Calculated properties

Formula & Space group & System & Functional & Remark & Result & measured \\
\hline
TiSnO3 & R-3 & - & DFT-HSE06 & - & calculated E$_g$ (1L) 3.34 eV & - \\
Cu$_2$CdSnTe$_2$S$_2$ & No. 121 & random solid solution & r²SCAN+rVV10 & - & mixing energy 31.9 meV/atom; regular-solution interaction parameter 0.255 eV per shared site; density 5.63 g/cm^3; volume in excess of the Vegard's law prediction -0.3 % & - \\
LaB$_6$ (lanthanum hexaboride) & No. 221 & (110) slab, half a layer of LaB$_2$ termination above 2 B & DFT-r2SCAN & - & electron work function 3.46 eV & work function 2.84 eV (single crystal, (110) face, 300 K, field-emission retarding potential) \\
Ruddlesden-Popper Mn$_2$O$_7$Sr$_3$ & - & (001) slab, O termination above Sr, from the bulk band edges & r²SCAN+U & - & electron affinity χ 2.59 eV & - \\
orthorhombic O$_5$TiY$_2$ & - & antisite Y on the Ti sublattice, at the allowed chemical potentials that minimize its formation energy & r²SCAN with HSE06 band edges & - & charge-state +2 formation energy (E$_F$ at the VB maximum) 1.66 eV; charge-state 0 formation energy (E$_F$ at the VB maximum) 2.56 eV; charge-state -1 formation energy (E$_F$ at the VB maximum) 3.72 eV & - \\
titanium vanadium carbide TiV$_2$C$_2$ & No. 71 & (001) slab, half a layer of Ti termination above C & DFT-r2SCAN & - & surface energy per unit area 3.04 J m⁻² & - \\
wurtzite aluminium nitride & - & Sc–Ca complex (Sc$_{Al}$–Ca$_{Al}$) & DFT-HSE06 & - & magnetic moment (q = +1) 2 Bohr magnetons; magnetic moment (q = 0) 1 Bohr magnetons; magnetic moment (q = -1) 0 Bohr magnetons & - \\
BaGeO$_6$Te & No. 149 & Sb-on-Ge substitution, at the allowed chemical potentials that minimize its formation energy & r²SCAN with HSE06 band edges & further charges may be stable & formation energy (E$_F$ = E$_g$/2) -0.30 eV & - \\
scandium cobalt germanide ScCoGe & No. 62 & (100) slab, Sc termination above Co & DFT-r2SCAN & - & surface energy per unit area 1.87 J m⁻² & - \\
filled skutterudite PrRu4Sb12 & - & (110) surface, ending in 2 Sb over Sb & DFT-r2SCAN & - & electron work function 4.68 eV & - \\
B$_2$O$_6$TiZn & No. 14 & self-trapped hole (STH) & DFT-r2SCAN & - & E$_{trap}$ 0.75 eV; trap level above the valence band edge 1.96 eV; lattice distortion energy 1.21 eV; hopping barrier 0.26 eV & - \\
YPt$_2$B$_2$C (yttrium platinum borocarbide) & No. 139 & (101) slab, Pt termination above B and, on the other side, Y termination above Pt & DFT-r2SCAN & - & average surface energy of the two slab faces 1.92 J m⁻²; tensile surface stress averaged over both faces and all in-plane directions 1.3 N/m & - \\
bixbyite diindium trioxide & - & migration of the Ga interstitial, q = +3 & DFT-r2SCAN & this method missed its lab check & 3D migration barrier 1.01 eV & - \\
W$_{2.5}$V$_{2.5}$Si$_3$ & No. 140 & random solid solution & DFT-r2SCAN & - & ΔE$_f$ -0.43 eV per atom & - \\
β-gallium sesquioxide & - & migration of the Y$_{Ga}$–V$_{Ga}$ pair, q = -3 & RPA+ on r²SCAN's orbitals & r2SCAN's barrier changed by +0.34 eV from the smaller supercell to the larger, so it may not be converged in the cell's size; In r2SCAN a form with the empty site further from the guest, or the host further rearranged, lies up to 0.2 eV below the lowest compact form; this method missed its lab check & diffusion barrier along [0 1 0] 1.84 eV & - \\
Ca-Ag-Au-Ga compound CaAgAu$_2$Ga$_2$ & No. 164 & (01-12) slab, Au termination above Ga & DFT-r2SCAN & - & Au surface-atom displacement along the outward normal, referenced to the slab center -0.62 angstrom & - \\
wurtzite GaAs & P63mc & Mg on Ga's site, in the growth that favours it most & r²SCAN with HSE06 band edges & - & charge-state 0 formation energy (E$_F$ at the VB maximum) 0.87 eV; charge-state -1 formation energy (E$_F$ at the VB maximum) 0.91 eV & - \\
Sr2CaWO6 & P21/c & self-trapped hole & DFT-r2SCAN & - & E$_{trap}$ 0.88 eV; trap level above the valence band edge 2.21 eV; lattice distortion energy 1.33 eV; hopping barrier 0.39 eV & - \\
YAG (yttrium aluminium garnet) & - & Mo-on-Y substitution & DFT-HSE06 & - & charge-state transition level (0/-) referenced to the VBM 5.34 eV; charge-state transition level (0/-) under the CBM 0.97 eV & - \\
BaPt2 & Fd-3m & (110) surface, ending in half a plane of Pt over BaPt & DFT-r2SCAN & - & electron work function 3.31 eV & - \\
wurtzite GaN & P63mc & Mn on Ga's site next to Sc on Ga's site & DFT-HSE06 & - & magnetic moment (q = +2) 2 Bohr magnetons; magnetic moment (q = +1) 3 Bohr magnetons; magnetic moment (q = 0) 4 Bohr magnetons; magnetic moment (q = -1) 5 Bohr magnetons & - \\
CuInTe2 & I-42d & (001) surface, ending in half a plane of Te over CuIn & r²SCAN+rVV10 & - & direction-averaged surface stress (tensile positive) 0.7 N/m & - \\
As$_2$C$_3$Zr$_5$ & No. 166 & (01-12) slab, As termination above Zr, Zr, C and ZrC & DFT-r2SCAN & - & electron work function 4.06 eV & - \\
CuAl$_x$Ga$_{1-x}$Te$_2$ (x = 0.375) & No. 122 & random solid solution & r²SCAN+rVV10 & - & average aluminum–tellurium nearest-neighbour (NN) separation 2.63 angstrom; average gallium–tellurium nearest-neighbour (NN) separation 2.64 angstrom & - \\
BaF$_5$Sb & No. 57 & (010) slab, 2 F termination above Sb & DFT-r2SCAN & - & surface energy per unit area 0.26 J m⁻² & - \\
TiNiSi-type AlPdY & - & (101) slab, YPd termination above Y & DFT-r2SCAN & - & direction-averaged surface stress (tensile positive) 1.8 N/m & - \\
strontium magnesium titanium nitride SrMg$_3$TiN$_4$ & No. 88 & Ho-on-Sr substitution & r²SCAN with HSE06 band edges & further charges may be stable & PL band width W(300 K) for hole capture by the 0 state 0.41 eV & - \\
2H-tungsten(IV) selenide & - & P at an interstitial site & r²SCAN+rVV10 with HSE06 band edges & - & number of unpaired electrons per defect of charge +1 0.00; number of unpaired electrons per defect of charge 0 1; number of unpaired electrons per defect of charge -1 0.00 & - \\
As$_2$BaO$_8$Zn$_2$ & No. 14 & Li-on-Zn substitution, at (0.43, 0.08, 0.72) on a 4e lattice site & DFT-HSE06 & further charges may be stable & charge-state transition level (0/-) referenced to the VBM 1.05 eV; charge-state transition level (0/-) under the CBM 4.14 eV & - \\
tungsten molybdenum fluoride WMoF$_6$ & No. 148 & (01-12) slab, 2 F termination above WMo and, on the other side, 2 F termination above 2 F and WMo & r²SCAN+U & - & average surface energy of the two slab faces 0.83 J m⁻²; filled surface-state level above E$_v$ 0.39 eV; energy of the lowest unoccupied surface state below the CBM 1.50 eV; tensile surface stress averaged over both faces and all in-plane directions 0.2 N/m & - \\
titanite-type CaGe$_2$O$_5$ & No. 15 & Al-on-Ge substitution, site 4a: 0 0 0 & DFT-HSE06 & further charges may be stable & charge-state transition level (0/-) referenced to the VBM 1.19 eV; charge-state transition level (0/-) under the CBM 3.44 eV & - \\
gadolinium niobium oxide Gd$_3$NbO$_7$ & No. 63 & (001) slab, 2 O termination above GdNb and, on the other side, Gd$_2$O$_3$ termination above 2 O & DFT-r2SCAN & - & average surface energy of the two slab faces 1.10 J m⁻²; energy of the lowest unoccupied surface state below the CBM 0.23 eV; tensile surface stress averaged over both faces and all in-plane directions 0.2 N/m & - \\